Simulation summary

## Au7Mn (I4/mmm)
r2SCAN results
volume: 17.4 Å³/atom

## KNbO3 (Pm-3m), +1% uniaxial strain along [001]
r2SCAN results
median energy of the optical transitions: 5.445 eV
energy relative to the unstrained cell: 1.412 meV/atom
uniaxial stress, positive in tension: 3.782 GPa

## CTe2 (R-3c)
PBEsol results
calculated band gap: 0.99 eV

## Pt4Zr3As4 (I-42m), cell parameters taken from Zr3Pt4Sb4
HISS results
calculated band gap: 0.93 eV

## AsOFCl2 (P21/c), pressure: 1 GPa
HSE06+D3 results
calculated band gap: 4.94 eV

## InCu2Mn6 (Immm)
r2SCAN results
remark: not the ground state; doubtful
density of states within about 0.2 eV of the Fermi level: 0.721 states/eV per atom

## Bi-IV, -1% [010] uniaxial strain
PBEsol results
lattice constant a: 11.40 Å
lattice constant b: 6.594 Å
lattice constant c: 6.551 Å
density: 11.28 g/cm³
mean distance to the nearest neighbour: 3.291 Å
shortest distance from Bi to its first shell of neighbours: 3.245 Å
observed: Bi (Cmce): a = 4.53, c = 4.87 Å (film, 1 layer, 295 K, STM, on the paper's own axes); unstrained Bi (native bismuth, R-3m): density = 9.8 g/cm³

## Sr3GeO (Pnma), +2.4% uniaxial strain along [010]
r2SCAN results
volume: 26.3 Å³/atom
observed: unstrained Sr3GeO (Pnma): volume = 25.73 Å³/atom (diffraction)